Compound & Space group & System & Theory & Remark & Volume [Å³/atom] & observed \\
\hline
AuAg4CuSn4 & #6 & - & PET-OMat-S (machine-learned potential) & - & 22 & - \\
C3H20N4S10 & #42 & - & r2SCAN+rVV10 & - & 13 & - \\
K8NaLi3Sb4 & Imm2 & - & PET-MAD-S 1.6 (machine-learned potential) & - & 35 & - \\
Pd2NiSi4 & #12 & uniaxial strain ∥ [100]: +0.8% & MACE-MPA-0 (machine-learned potential) & - & 15 & - \\
CuAl2-type dichromium boride & - & - & PBEsol & - & 9 & volume 9.67 Å³/atom (diffraction) \\
ordered Cd0.5Hg0.5S0.25Te0.75 & #156 & +1% equibiaxial strain in (0001) & SevenNet-0 (machine-learned potential) & - & 35 & - \\
Co3Ga & #221 & +1% equibiaxial strain in (001) & SevenNet-l3i5 (machine-learned potential) & - & 12 & - \\
ordered FeAl1.5Ga0.5 & #227 & - & SevenNet-l3i5 (machine-learned potential) & - & 14 & - \\
RbRuO3 & #14 & - & PBEsol & not the ground state & 21 & - \\
Nb2AlMo & #225 & - & HSE06 & - & 17 & - \\
CoPt & #166 & at p = 9 GPa & PBEsol & - & 13 & CoPt (P4/mmm) at ambient pressure: volume 13.34 Å³/atom (diffraction) \\
Sc3Sb2Te & #12 & Immm ordered phase & PBEsol & doubtful: it relaxed to a cell whose proportions differ from the given one's by over 8% & 25 & - \\
ordered Ba0.5Sr0.5Zr0.5Ti0.5O3 & #216 & - & PBEsol+U & - & 13 & - \\
CaY2TiP4 & #10 & - & r2SCAN & - & 21 & - \\
ordered HgTl2Se0.5Te0.5 & #10 & - & r2SCAN & - & 33 & - \\
ordered Ga0.5Al0.5P0.5As0.5 & #25 & - & PET-OMat-S (machine-learned potential) & - & 22 & - \\
FrRb2SbTe4 & #121 & - & HSE06 & - & 47 & - \\
Ta8Co & #139 & -3% equibiaxial strain in (001) & EAM (force field) & - & 17 & - \\
HfZr2N & #71 & +0.75% equibiaxial strain in (001) & PET-OMat-S (machine-learned potential) & - & 18 & - \\
Rb4HfS4 & I-42m & at 2 GPa & HSE06 & - & 37 & - \\
ordered SrZr0.5Hf0.5O3 & #225 & - & MACE-MPA-0 (machine-learned potential) & - & 14 & - \\
CrNiF6 & #148 & - & PBEsol & - & 11 & - \\
BaGe3Te4 & #6 & +0.75% equibiaxial strain in (100) & PET-OMat-S (machine-learned potential) & - & 33 & - \\
Zr3Rh2Ga4 & P-6 & at 8 GPa & PET-OMAD-S (machine-learned potential) & - & 16 & - \\
HfTa2S2Se4 & #156 & +3% equibiaxial strain in (0001) & rev-vdW-DF2 & - & 24 & - \\
alpha-carbon tetrafluoride & - & - & r2SCAN+rVV10 & - & 12 & volume 13.28 Å³/atom (diffraction) \\
rock-salt SnS & Fm-3m & at 3 GPa & PBEsol & - & 23 & SnS (Fm-3m) at ambient pressure: volume 24.39 Å³/atom (diffraction) \\
In3GaAs3Bi & #123 & - & PET-OMAD-S (machine-learned potential) & - & 24 & - \\
AgCdGaTe3 & #1 & Cm atomic arrangement with 71% mixed pairs & PET-OMAD-S+D3(BJ) (machine-learned potential) & - & 30 & - \\
Sc4Ir2Zn & R-3m & - & r2SCAN & - & 19 & - \\
W2MoCo3 & Pmm2 & +2.4% biaxial strain in the (010) plane & HSE06 & - & 13 & - \\
TaNbCo3Al3 & P4mm & - & MACE-MPA-0 (machine-learned potential) & - & 14 & - \\